rock-salt SrO (space group Fm-3m); M05; computed band gap 6.06 eV; vs experiment: band gap 6.1 eV (rocksalt, powder, O K-edge XES and XAS)
MgLaPdSi2 (space group I-4m2); HSE; computed band gap 0.00 eV
Cs4Mg2Cd2AsP3 (space group Fmm2); r²SCAN; computed band gap 1.16 eV
CsNa2InCl6 (space group R3); HSE; computed band gap 5.05 eV
SrZnO2 (space group R-3m); HSE; computed band gap 3.87 eV; vs experiment: SrZnO2 (Pnma): band gap 3.95 eV (nanostructure, optical absorption edge)
ordered Sc0.5Al0.5N (space group P4/nmm); GGA-PBEsol; computed band gap 0.15 eV
CsRb2KS2 (space group P-4m2), +3.6% uniaxial strain along [100]; rev-vdW-DF2; computed band gap 1.77 eV
PbSnSSe (space group R3m), -1% isotropic strain within the (0001) plane; LDA; computed band gap 0.00 eV
BaSe2 (space group I4/mcm), fixed CaSe2 cell; HSE; computed band gap 1.73 eV
InGa3P2Sb2 (space group P-4m2), -1% biaxial strain in the (001) plane; HSE; computed band gap 0.77 eV
Lu3GaO6 (space group Cmc21), at 12 GPa; r²SCAN; computed band gap 4.05 eV
SnHfO3 (space group P2_1/m); r²SCAN; computed band gap 1.96 eV
LuFCl2 (space group C2/c); HSE; computed band gap 6.40 eV
CrB-type NbB (space group Cmcm), strained +1.5% in shear between [001] and [010]; HSE; computed band gap 0.00 eV; vs experiment: unstrained NbB (Cmcm): band gap 0 eV (a metal, no gap)
SnZrCl6 (space group R-3), +1.6% uniaxial strain along [0001], other dimensions held; DD-r2SCANH; computed band gap 4.13 eV
Li2AuI (space group Fm-3m); HSE; computed band gap 0.31 eV